First-principles data

* TiNb3Co4 in P4/mmm, -2% biaxial strain in the (001) plane: DFT (PBE) strain normal to the (001) plane 2.525 %
* Sr10As5ClBr4 in R-3m: DFT (PBEsol) density 4.211 g/cm³, mean distance to the nearest neighbour 3.102 Å, lattice constant a 4.495 Å, lattice constant c 108.6 Å, mean distance from the Sr site to its 6 nearest neighbours 3.170 Å
* MnSbO3 in R3m, -1% biaxial strain parallel to (0001): MACE-MPA-0 (machine-learned potential) energy relative to the unstrained cell 1.694 meV/atom, mean in-plane stress, positive in tension -2.102 GPa
* Zr2HfPb3O9 in P3m1, +3% biaxial strain parallel to (0001): DFT (PBEsol) lattice constant a 6.027 Å, lattice constant c 7.088 Å, density 8.389 g/cm³, mean distance to the nearest neighbour 2.125 Å, shortest distance from Hf to its first shell of neighbours 2.042 Å, longest distance from Hf to its first shell of neighbours 2.167 Å
* Mo in Im-3m: DFT (PBE) lattice constant a 3.158 Å, density 10.12 g/cm³, mean distance to the nearest neighbour 2.735 Å, shortest distance from Mo to another atom 2.735 Å; vs measured: a = 3.1 Å (bcc, 298 K), density = 10220 kg/m³ (>99% pure)
* ordered HgS0.5Se0.5 in Cm, -1.2% biaxial strain parallel to (001): DFT (PBEsol) energy relative to the unstrained cell 1.657 meV/atom, mean in-plane stress, positive in tension -0.732 GPa
* WTi in Cmmm: PET-OMat-S (machine-learned potential) energy relative to the P4/mmm structure -160.3 meV/atom
* AlInO3 in R3c, cell parameters taken from GaAlO3: DFT (PBE) lowest optical phonon at the zone centre (negative if imaginary) 152.4 cm⁻¹
* SnS in F-43m: DFT-LDA volume 32.5 Å³/atom; vs measured: SnS (Pnma): volume = 24.31 Å³/atom (diffraction)
* tetragonal ZrO2, +1% uniaxial deformation along [110]: MACE-MPA-0 (machine-learned potential) volume 11.8 Å³/atom; vs measured: unstrained ZrO2 (P42/nmc): volume = 11.13 Å³/atom (diffraction)
* CsCdBr3 in P63/mmc: DFT-LDA volume 31.8 Å³/atom; vs measured: CsCdBr3 (P63mc): volume = 34.87 Å³/atom (293 K, diffraction)
* KScTi2O6 in P4/mmm: DFT (PBEsol) volume 11.2 Å³/atom